{"compound": "RbMnO4H4", "space_group": "P-1", "method": "r²SCAN+U+rVV10", "cell volume per atom [A^3/atom]": 11}
{"compound": "ReMgLa2O6", "space_group": "P21/c", "method": "r2SCAN", "cell volume per atom [A^3/atom]": 13}
{"compound": "MoMnMg2O6", "space_group": "R3", "method": "r²SCAN+U+rVV10", "cell volume per atom [A^3/atom]": 11}
{"compound": "Hg3Li2S4", "space_group": "C2/m", "method": "r²SCAN+rVV10", "cell volume per atom [A^3/atom]": 21}
{"compound": "CdCa2As2", "space_group": "Cmc21", "method": "r2SCAN", "cell volume per atom [A^3/atom]": 25, "expt.": "volume = 25.44 Å³/atom (296 K, diffraction)"}
{"compound": "ZrNbTe", "space_group": "P4/nmm", "method": "r²SCAN+D4", "cell volume per atom [A^3/atom]": 24}
{"compound": "β-CrPO4", "method": "PBE", "cell volume per atom [A^3/atom]": 11, "expt.": "CrPO4 (Imma): volume = 11.74 Å³/atom (diffraction)"}
{"compound": "Na9N3I8", "space_group": "P-31m", "method": "PBE", "cell volume per atom [A^3/atom]": 31}
{"compound": "MnW2B2", "space_group": "P4/mbm", "method": "PBE", "cell volume per atom [A^3/atom]": 11, "expt.": "volume = 10.58 Å³/atom (diffraction)"}
{"compound": "Cs3Fe2W9O30", "space_group": "P1", "method": "r²SCAN+U", "cell volume per atom [A^3/atom]": 15}
{"compound": "Cs2CoBr4", "space_group": "Pnma", "method": "r²SCAN+U+rVV10", "cell volume per atom [A^3/atom]": 37}
{"compound": "Cs2AgAuO2", "space_group": "Imm2", "method": "r2SCAN", "cell volume per atom [A^3/atom]": 27}
{"compound": "MnKO2", "space_group": "Pmc21", "method": "r²SCAN+U+rVV10", "cell volume per atom [A^3/atom]": 13}
{"compound": "PtMgNaSi", "space_group": "P63mc", "method": "r2SCAN", "cell volume per atom [A^3/atom]": 19}
{"compound": "Ca2ScNbO6", "space_group": "P21/c", "method": "r2SCAN", "cell volume per atom [A^3/atom]": 12}
{"compound": "PbTl2Sb2O5", "space_group": "Cm", "system": "non-spin-polarized", "method": "vdW-DF-cx", "cell volume per atom [A^3/atom]": 20}
{"compound": "K4Tc2NCl9", "space_group": "P4/mmm", "method": "r2SCAN", "cell volume per atom [A^3/atom]": 27}
{"compound": "Ba2Fe6O11", "space_group": "R3", "method": "r²SCAN+U", "cell volume per atom [A^3/atom]": 15, "expt.": "Ba2Fe6O11 (Pnnm): volume = 13.97 Å³/atom (diffraction)"}
{"compound": "Ga2Pb2S5", "space_group": "I-4m2", "method": "r2SCAN", "cell volume per atom [A^3/atom]": 23}
{"compound": "Ni2ScSi", "space_group": "P63/mmc", "method": "r2SCAN", "cell volume per atom [A^3/atom]": 14}
{"compound": "Lu2Cd3S6", "space_group": "C2/m", "method": "r²SCAN+rVV10", "cell volume per atom [A^3/atom]": 22}
{"compound": "PbBaO2", "space_group": "Fdd2", "method": "rev-vdW-DF2", "cell volume per atom [A^3/atom]": 20}
{"compound": "Pt2PbO6", "space_group": "C2/c", "method": "r2SCAN", "cell volume per atom [A^3/atom]": 14}
{"compound": "Al6Pt7Er4", "space_group": "Im-3m", "method": "PBE", "cell volume per atom [A^3/atom]": 18}
{"compound": "RbCrCl3", "space_group": "Pm-3m", "method": "r²SCAN+U+rVV10", "cell volume per atom [A^3/atom]": 24}
{"compound": "SiAs2", "space_group": "P-31m", "method": "r²SCAN+rVV10", "cell volume per atom [A^3/atom]": 22, "expt.": "SiAs2 (Pa-3): volume = 18.21 Å³/atom (diffraction)"}
{"compound": "CsB2F7", "space_group": "C2", "method": "PBE", "cell volume per atom [A^3/atom]": 20}
{"compound": "IrAl2O6", "space_group": "P-31m", "method": "r2SCAN", "cell volume per atom [A^3/atom]": 9}
{"compound": "Pb15Zr2S3", "space_group": "P-6m2", "method": "r2SCAN", "cell volume per atom [A^3/atom]": 28}
{"compound": "Ni5SnTe2", "space_group": "I4/mmm", "method": "PBE", "cell volume per atom [A^3/atom]": 18}
{"compound": "Lu2Sc2Co", "space_group": "Pbcm", "method": "PBEsol", "cell volume per atom [A^3/atom]": 22}
{"compound": "VLi3S4", "space_group": "P-43m", "method": "r2SCAN", "cell volume per atom [A^3/atom]": 26}